HSE06 run on N2Si (Pa-3, No. 205), vanadium-for-Si substitution, 1-in-16 replacement (remark: doubtful) finished: calculated largest gap near E_F = 2.285 eV
HSE06+D3(BJ) run on hexagonal GaTe (P63/mmc) finished: calculated largest gap near E_F = 0.599 eV, calculated E_gap (HOMO-LUMO) = 0.599 eV; vs measured: GaTe (P63/mmc): smallest direct gap = 1.45 eV (film, optical transmission)